| compound | space group | system | experiment | functional | remark | result |
|---|---|---|---|---|---|---|
| PbHgSe2 | R-3m | - | - | GGA-PBE | doubtful | density of states within about 0.2 eV of the Fermi level 0.166 states/eV per atom |
| PtNiSi2 | Pmc21 | - | - | GGA-PBE | - | density of states within about 0.2 eV of the Fermi level 0.248 states/eV per atom |
| bcc Mo | - | at 5 GPa | Mo (Im-3m): product of resistivity and mean free path 6.2 10⁻¹⁶ Ω m² (film, 295 K, by Fuchs' model, Fuchs-Sondheimer fit of resistivity against thickness); Mo (Im-3m) at ambient pressure: plasma energy 7.2 eV (295 K, Drude fit) | r2SCAN+rVV10 | - | density of states within about 0.2 eV of the Fermi level 0.554 states/eV per atom; mean Fermi velocity 8.557 10⁵ m/s; Drude plasma energy (mean over directions) 8.857 eV; resistivity times mean free path, ρλ (mean over directions) 6.108 10⁻¹⁶ Ω m² |
| Nb4CrN5 | C2/m | - | - | GGA-PBE | - | density of states within about 0.2 eV of the Fermi level 0.498 states/eV per atom; spin polarisation near the Fermi level 6.67 %; largest spin moment on one atom 2.038 μB |
| hcp K | - | - | - | LDA | - | density of states within about 0.2 eV of the Fermi level 0.766 states/eV per atom; mean Fermi velocity 7.733 10⁵ m/s |
| Ti3Co3Ge2Si | P-6 | +2% biaxial strain in the (0001) plane, other dimensions held | - | GGA-PBEsol | - | density of states within about 0.2 eV of the Fermi level 0.864 states/eV per atom; mean in-plane stress, positive in tension 7.644 GPa |
| Co2HfSi2 | I4/mmm | -4.5% biaxial strain in the (001) plane | - | GGA-PBE | - | density of states within about 0.2 eV of the Fermi level 0.484 states/eV per atom; energy relative to the unstrained cell 67.29 meV/atom; mean in-plane stress, positive in tension -18.78 GPa |
| YRu2P2 | I4/mmm | -1% uniaxial strain along [001] | - | r2SCAN+SOC | - | density of states within about 0.2 eV of the Fermi level 0.344 states/eV per atom; energy relative to the unstrained cell 1.032 meV/atom; uniaxial stress, positive in tension -2.150 GPa |